DFT results

[HSE06] NiAs-type titanium monoselenide, -1% biaxial strain parallel to (11-20): mean atomic volume = 17 Å3/atom [observed: unstrained TiSe (P63/mmc): volume 17.06 Å³/atom (diffraction)]
[MACE-MPA-0 (machine-learned potential)] A15 Ta₃Au, -0.5% biaxial strain parallel to (001): mean atomic volume = 17 Å3/atom [observed: unstrained Ta3Au (Pm-3n): volume 17.78 Å³/atom (diffraction)]
[PET-OMat-S (machine-learned potential)] chromium disilicide (space group No. 70), +3% biaxial strain parallel to (001): mean atomic volume = 12 Å3/atom [observed: unstrained CrSi2 (P6422): volume 12.02 Å³/atom (diffraction)]
[BEEF-vdW] RuIr₃ (space group No. 187): mean atomic volume = 14 Å3/atom
[HISS] MnCd₃Se₄ (space group No. 111): mean atomic volume = 28 Å3/atom
[PET-MAD-S 1.6 (machine-learned potential)] PdAg₅ (space group No. 65): mean atomic volume = 17 Å3/atom
[PET-MAD-S 1.6 (machine-learned potential)] Ba₂IrO₄ (space group No. 139), +0.5% biaxial strain parallel to (110): mean atomic volume = 15 Å3/atom
[PBEsol] MgCd3SeTe3 (space group Cm): mean atomic volume = 32 Å3/atom
[MACE-MPA-0 (machine-learned potential)] CsH₂PO₃S (space group No. 8): mean atomic volume = 18 Å3/atom
[rev-vdW-DF2] SnPbS₄ (space group No. 156), superlattice with 1/1 periodicity: mean atomic volume = 24 Å3/atom
[PBEsol] Ti2RuAgAl2 (space group P-6m2): mean atomic volume = 15 Å3/atom
[rVV10] Se₂F (space group No. 12): mean atomic volume = 20 Å3/atom